Calculated properties

1. FeGeNb (P6̄2m): DFT-PBE enthalpy of formation -0.4 eV per atom
2. beta-Si3N4 (P63/m): DFT-PBE enthalpy of formation -1.1 eV per atom [experimental value: formation enthalpy = -828 kJ/mol, or -1.226 eV/atom (powder, 298.15 K, fluorine combustion calorimetry)]
3. CoF₆KRb₂ (Immm): r2SCAN+U enthalpy of formation -2.8 eV per atom
4. GaLiSe₂ (I4̄2d): HSEsol enthalpy of formation -1.0 eV per atom
5. FeV3O9 (P63/m): r2SCAN+U enthalpy of formation -2.2 eV per atom
6. Cr2S3 (Fddd): DFT-PBE enthalpy of formation -0.7 eV per atom [experimental value: Cr2S3 (phase not stated): formation enthalpy = -110 kcal/mol (298 K)]
7. CoCsS₂ (Immm): r2SCAN+rVV10 enthalpy of formation -0.9 eV per atom
8. CFeLi₂ (P6/mmm): DFT-r2SCAN enthalpy of formation 0.3 eV per atom
9. NaSe₂Y (R3̄m): HSEsol enthalpy of formation -1.9 eV per atom
10. CsNb₂O₄ (Pmc2₁): DFT-r2SCAN enthalpy of formation -2.6 eV per atom
11. BaCoLaO₄ (I4mm): DFT-r2SCAN enthalpy of formation -2.6 eV per atom
12. TiH (Ibam): DFT-PBEsol enthalpy of formation -0.4 eV per atom
13. Lu₂Te₃ (R3̄c): r2SCAN+rVV10 enthalpy of formation -1.5 eV per atom
14. Ca₂GeZn (P2₁/m): BEEF-vdW enthalpy of formation -0.5 eV per atom
15. BaCu₄O₄Pb (P2/c): DFT-r2SCAN enthalpy of formation -1.1 eV per atom
16. Rb5Ni2Au3O10 (P1): r2SCAN+U enthalpy of formation -1.0 eV per atom